Computed values

CuV2O6 (space group P-1) by Slack's formula on r2SCAN+U's elastic constants -> Slack-model lattice thermal conductivity κ<sub>L</sub> at 300 K 4.17 W/(m K)
Al<sub>2</sub>BiAs (space group I-42d) by Slack's formula on r2SCAN+D3's elastic constants -> Slack-model lattice thermal conductivity κ<sub>L</sub> at 300 K 6.35 W/(m K)
elpasolite-type K<sub>2</sub>NaGaF<sub>6</sub> (space group Fm-3m) by Slack's formula on r2SCAN's elastic constants -> Slack-model lattice thermal conductivity κ<sub>L</sub> at 300 K 4.86 W/(m K)
ZrGeO4 (space group I41/a) by Slack's formula on r2SCAN's elastic constants -> Slack-model lattice thermal conductivity κ<sub>L</sub> at 300 K 10.7 W/(m K)
MgHgTe2 (space group I-42d) by Slack's formula on r2SCAN+rVV10's elastic constants -> Slack-model lattice thermal conductivity κ<sub>L</sub> at 300 K 0.7 W/(m K)
Ga3AlN4 (space group Pm) by Slack's formula on r2SCAN's elastic constants -> Slack-model lattice thermal conductivity κ<sub>L</sub> at 300 K 30.7 W/(m K)
Mn<sub>2</sub>VO<sub>5</sub> (space group C2/c) by Slack's formula on r2SCAN+U's elastic constants -> Slack-model lattice thermal conductivity κ<sub>L</sub> at 300 K 5.7 W/(m K)
dreyerite (bismuth orthovanadate) by Slack's formula on r2SCAN's elastic constants -> Slack-model lattice thermal conductivity κ<sub>L</sub> at 300 K 1.7 W/(m K) [lab value: BiVO4 (C2/c): thermal conductivity 1.74 W/(m K) (polycrystal, 96% dense, 295 K, laser flash diffusivity with DSC heat capacity)]
Cs<sub>3</sub>AuO (caesium auride oxide) (space group P6<sub>3</sub>/mmc) by Slack's formula on r2SCAN+rVV10's elastic constants -> Slack-model lattice thermal conductivity κ<sub>L</sub> at 300 K 0.121 W/(m K)
rhombohedral zinc orthogermanate by Slack's formula on r2SCAN's elastic constants -> Slack-model lattice thermal conductivity κ<sub>L</sub> at 300 K 0.5 W/(m K)
MgAlBO<sub>4</sub> (space group Pnma) by Slack's formula on r2SCAN's elastic constants -> Slack-model lattice thermal conductivity κ<sub>L</sub> at 300 K 19.4 W/(m K)
BaAl12O19 (space group P63mc) by Slack's formula on r2SCAN's elastic constants -> Slack-model lattice thermal conductivity κ<sub>L</sub> at 300 K 9.9 W/(m K)